Calculated properties

## InGaAs₂ in No. 8, ε_[010] = +0.8%, uniaxial
PBE0 results
calculated smallest direct gap: 1.378 eV
experimental value: Ga0.5In0.5As (alloy, F-43m): band gap 0.72 eV (polycrystal, 300 K, direct, n = 5e16 to 2.5e18 cm-3, photoconductivity)

## BaSrTiPbO6 in Pmm2, +1.6% biaxial strain in the (001) plane
r2SCAN results
calculated smallest direct gap: 1.987 eV

## Sr₂TiSnO₆ in No. 123
revPBE results
calculated smallest direct gap: 2.681 eV

## quartz-type boron orthophosphate in No. 152, under biaxial strain of +3% in the (0001) plane
HSE06@PBE results
calculated smallest direct gap: 9.151 eV

## CsLiMoO4 in Cm
LDA results
calculated smallest direct gap: 3.952 eV
experimental value: CsLiMoO4 (F-43m): optical gap 4.2 eV (single crystal, optical absorption edge)

## CdSnO₂ in No. 99
HSE06@PBE results
remark: doubtful: the step to a band edge, which was taken from another method's bands, may not hold here
calculated smallest direct gap: 1.402 eV

## InAlP2 in P-4m2, -0.8% biaxial strain in the (001) plane
PW91 results
calculated smallest direct gap: 1.659 eV
experimental value: In0.5Al0.5P (zincblende random alloy, F-43m): smallest direct gap 2.6 eV (film, low-temperature optical absorption)

## Sc₃AlO₆ in No. 146, in the In₃AlO₆ lattice
PBE results
calculated smallest direct gap: 4.284 eV

## InAlPAs in No. 25
LDA results
calculated smallest direct gap: 1.081 eV

## NaLaSn₂O₆ in No. 123
PBE0@PBE results
calculated smallest direct gap: 4.584 eV

## matlockite-type SrFCl, under uniaxial strain of +3% in the [100] direction, other dimensions fixed
LDA results
calculated smallest direct gap: 5.618 eV

## YScAl₂O₆ in No. 121
PBEsol0 results
calculated smallest direct gap: 5.368 eV

## B₂NAs in No. 35
GFN1-xTB (tight binding) results
remark: doubtful: the gap is so narrow that the bands may be crossed or inverted
calculated smallest direct gap: 0.378 eV

## Pb₂HfSnO₆ in No. 123
HSE06@PBE results
calculated smallest direct gap: 3.627 eV

## Li₃VO₄ (trilithium vanadate) in No. 62, under uniaxial strain of +3% in the [001] direction, other dimensions fixed
r2SCAN results
calculated smallest direct gap: 4.296 eV
experimental value: unstrained Li3VO4 (Pmn21): optical gap 3.87 eV (single crystal, UV-visible transmission edge)

## rock-salt barium monotelluride
PBEsol0 results
calculated smallest direct gap: 3.335 eV